PBE+D3(BJ) predicts that S1 Se1 W1 (space group P6̄m2) has an atomic volume of 18.6 Å³ per atom.
DFT (LDA) predicts that ordered InSe₀.₇₅S₀.₂₅ (space group Cm) has an atomic volume of 27.4 Å³ per atom.
CHGNet 0.3.0 (machine-learned potential) gives wurtzite BAs (space group P63mc) (+2% biaxial strain in the (0001) plane) an atomic volume of 14.4 Å³ per atom. Experimentally, unstrained BAs (F-43m) has a volume of 13.63 Å³/atom (diffraction).
r2SCAN+rVV10 gives H2 Th1 V2 (space group P6/mmm) an atomic volume of 12.6 Å³ per atom.
PBE+D2 predicts that Cl1 H1 Na2 (space group R3̄m) (+2% biaxial strain parallel to (0001)) has an atomic volume of 18.1 Å³ per atom.
DFT-PBEsol gives wurtzite BeSe (space group P63mc) an atomic volume of 16.9 Å³ per atom.
DFT-r2SCAN gives tetragonal Ruddlesden-Popper Sr₃Hf₂O₇ (-1.6% biaxial strain parallel to (001)) an atomic volume of 14.4 Å³ per atom.
SevenNet-0+D3(BJ) (machine-learned potential) gives Al3 Bi1 O6 (space group R3) an atomic volume of 9.9 Å³ per atom.